* orthorhombic Bi<sub>2</sub>Sc<sub>4</sub>AsTe in Cmmm, orthorhombic: WC theoretical band gap 0.00 eV
* cubic lutetium pyrogermanate in Fd-3m, cubic, in the Lu<sub>2</sub>Si<sub>2</sub>O<sub>7</sub> lattice: vdW-DF2 theoretical band gap 3.58 eV
* In3GaSbAs3 in Amm2, +2.4% biaxial strain in the (100) plane: PBEsol theoretical band gap 0.00 eV
* rhombohedral Al<sub>4</sub>CuPtRh<sub>2</sub> in R-3m, rhombohedral: PBEsol theoretical band gap 0.00 eV
* rhombohedral SnCrNa<sub>2</sub>I<sub>6</sub> in R3, rhombohedral: HSE06 theoretical band gap 0.00 eV
* orthorhombic ZnCdMg<sub>2</sub>Se<sub>4</sub> in Amm2, orthorhombic: r²SCANh+SOC theoretical band gap 2.58 eV
* rhombohedral SnCdPb<sub>2</sub>Te<sub>4</sub> in R-3m, rhombohedral: r2SCAN theoretical band gap 0.33 eV
* rhombohedral GaIn<sub>3</sub>P<sub>3</sub>Sb in R3m, rhombohedral, +1.5% axial strain in the [1-100] direction: HSE06 theoretical band gap 0.64 eV
* monoclinic barium acetylide in C2/c, monoclinic: evGW0@r²SCAN theoretical band gap 4.14 eV
* Al3BP3N in Pmm2: PBEsol theoretical band gap 0.27 eV
* cubic vanadium in Pm-3n, cubic: HISS theoretical band gap 0.00 eV; vs experiment: V (Im-3m): band gap = 0 eV (a metal, no gap)
* tetragonal AuNi<sub>2</sub>MnN in P4/mmm, tetragonal: HSE06 theoretical band gap 0.00 eV
* wolframite-type MgMoO4 in P2/c, -3.6% biaxial strain in the (001) plane: r²SCAN+rVV10 theoretical band gap 2.90 eV; vs experiment: unstrained MgMoO4 (C2/m): band gap = 4.97 eV (single crystal, optical absorption edge)
* monoclinic gallium niobate in C2/m, monoclinic: optB88-vdW theoretical band gap 3.63 eV
* Si4SeS5O2 in P1: DD-r²SCANH theoretical band gap 5.03 eV
* triclinic Ti<sub>2</sub>Hg<sub>3</sub>Cs<sub>2</sub>S<sub>8</sub> in P-1, triclinic: HSE06 theoretical band gap 2.82 eV